First-principles data

L10 FePd was studied in PBEsol, where its density of states within about 0.2 eV of the Fermi level equals 0.635 states/eV per atom, its mean Fermi velocity equals 4.695 10⁵ m/s, its spin polarisation near the Fermi level equals -57.67 % and its largest spin moment on one atom equals 2.869 μB. As measured, FePd (P4/mmm) has an ordered moment of 3.01 μB (for Fe, extrapolated from room temperature to 0 K, by neutron diffraction).